Computed values

With PET-OMat-S (machine-learned potential), we obtain for Ta3Co3Ge2Si [P-6] a Hill shear modulus of 85.82 GPa, a Young's modulus (Voigt–Reuss–Hill average) of 225.8 GPa, a c11 of 301.9 GPa, a c12 of 138.8 GPa, a c13 of 170.6 GPa and a c33 of 274.6 GPa.
With MACE-MPA-0 (machine-learned potential), we obtain for MnNi4 [R-3m] a Hill shear modulus of 78.87 GPa, a Young's modulus (Voigt–Reuss–Hill average) of 204.7 GPa, a c11 of 286.9 GPa, a c12 of 107.5 GPa, a c13 of 97.69 GPa and a c33 of 343.7 GPa. In the lab, MnNi4 (alloy, Fm-3m) shows a Young's modulus of 191 GPa (nanoindentation).
Calculations on In2Al2PAs3 [Pmm2] (fixed In2Al2PSb3 cell) with MACE-MPA-0+D3(BJ) (machine-learned potential) yield a bulk elastic modulus of 31 GPa.
Calculations on SiGe [P3m1] (+1.2% uniaxial strain parallel to [11-20]) with Tersoff (force field) yield a lowest zone-center optical phonon frequency (negative if imaginary) of 77.87 cm⁻¹.
Calculations on Sn2GeSiO8 [Cmmm] ((010) biaxial strain, ε = -0.5%) with GGA-PBE yield a calculated E_g of 1.41 eV.
With EAM (force field), we obtain for PdNi2 [Immm] a volume of 12.4 Å³/atom.
With GGA-PBE, we obtain for MgSnSi2O7 [C2] (shear strain of +2.25% between the [001] and [010] directions) a calculated direct band gap of 3.296 eV.
With GGA-PBEsol, we obtain for Ga2AsSb [P3m1] a unit-cell edge length a of 4.154 angstrom, a c-axis lattice parameter of 6.857 angstrom, a mass density of 5.447 g/cm3 and an average nearest-neighbor distance of 2.508 angstrom.
With GGA-PBE, we obtain for Si2GeO6 [C2] (+1% uniaxial strain along [010], other dimensions held) an average nearest-neighbor distance of 1.642 angstrom, a minimum distance from Ge to its nearest neighbors of 1.745 angstrom and a distance from germanium to the furthest atom in its first coordination sphere of 1.747 angstrom.
With PET-OMat-S (machine-learned potential), we obtain for Ru6PtNiSi4 [Pm] (remark: without LO-TO splitting) an ω_max(Γ) of 371 cm⁻¹.
Calculations on wurtzite MgTe [P63mc] (+2% biaxial strain in the (11-20) plane) with GGA-PBEsol yield a lattice strain Δd/d_0 of the (11-20) planes of -1.998 %.
With GGA-PBE, we obtain for Ti2PbSi [Pmn21] (on the lattice of Zr2PbSi) a D(E) averaged from about 0.2 eV below to about 0.2 eV above E_F of 0.718 states/eV per atom.
Calculations on Li2NaAs [Fm-3m] with PET-OMAD-S+D3(BJ) (machine-learned potential) (remark: without LO-TO splitting) yield an ω_max(Γ) of 358 cm⁻¹.
Calculations on Zn2SSe [P-4m2] (+1.5% biaxial strain in (110), no Poisson relaxation) with GLLB-SC yield an electron effective mass m* of 0.15 m₀.
Calculations on ScCuOS [Pmm2] with GGA-PBE yield a volume of 15.0 Å³/atom.
With SevenNet-l3i5 (machine-learned potential), we obtain for HfTi3O8 [Cmmm] a volume of 9.8 Å³/atom.
Calculations on Y5Ni2Sb [I4/mcm] with GGA-PBE yield a magnetic moment per atom of 0.00 μ_B/atom.
Calculations on Cu4In3AlO8 [P2/m] (pressurized to 2 GPa) with r²SCAN yield a distance from oxygen to the furthest atom in its first coordination sphere of 2.214 angstrom and a relative change in volume ΔV/V_0 of -1.381 %.
Calculations on Gd2AlGaO6 [Cm] with MACE-MPA-0 (machine-learned potential) yield a volume of 13.2 Å³/atom.
With GGA-PBE, we obtain for a freestanding sheet of MoTe2 (-0.5% in-plane biaxial strain) a hole effective mass m_h* harmonically averaged over directions of 0.683 m₀, a strain energy of 0.643 meV atom⁻¹ and a mean normal membrane stress (tension positive) of -0.511 N/m.
Calculations on K3CoF6 [Fm-3m] (+4.5% biaxial strain in the (001) plane, other dimensions held) with rSCAN yield a largest on-site spin moment of 3.239 μ_B.
With SevenNet-l3i5 (machine-learned potential), we obtain for Pb2TeO5 [C2/m] (remark: without LO-TO splitting) an ω_max(Γ) of 723 cm⁻¹.
Calculations on PdNiGe2 [P2_1/m] with GGA-PBE yield a volume of 15.2 Å³/atom.
Calculations on CoPt2Ni [P3m1] with EAM (force field) yield a Hill shear modulus of 61.42 GPa, a Young's modulus (Voigt–Reuss–Hill average) of 168.4 GPa, a c11 of 309.6 GPa, a c12 of 196.8 GPa, a c13 of 161.6 GPa and a c33 of 298.9 GPa.
With GGA-PBE, we obtain for a freestanding sheet of ZrAsBr (+4% in-plane biaxial strain) (remark: doubtful) an ionization energy of 6.39 eV.
With GGA-PBEsol, we obtain for K6CO [P-6m2] a volume of 29.5 Å³/atom.
Calculations on a freestanding sheet of MoW3S2Se6 (+1% in-plane biaxial strain) with r2SCAN+rVV10 yield a hole effective mass m_h* harmonically averaged over directions of 0.456 m₀, a strain energy of 3.005 meV atom⁻¹ and a mean normal membrane stress (tension positive) of 1.581 N/m.
With GGA-PBE, we obtain for La5YO9 [P3m1] ((0001) biaxial strain, ε = -1.2%) a lattice strain Δd/d_0 of the (0001) planes of 1.407 %.
Calculations on MnFeCoNi [P4mm] with GGA-PBEsol yield a volume of 10.3 Å³/atom.
Calculations on Cu2RhCoAl4 [P4/mmm] with RPBE (remark: doubtful: it includes the strain energy of another functional's geometry) yield a formation enthalpy of -0.50 eV per atom.
Calculations on InN [F-43m] with r²SCAN yield a volume of 15.7 Å³/atom. As measured, InN (P63mc) has a volume of 15.39 Å³/atom (diffraction).
Calculations on CsCl-type PdAl with GGA-PBEsol yield a Hill shear modulus of 55.84 GPa, a Young's modulus (Voigt–Reuss–Hill average) of 151.1 GPa, a c11 of 208.1 GPa, a c12 of 152.4 GPa, a c44 of 88.71 GPa and an isotropic Poisson ratio (VRH) of 0.353.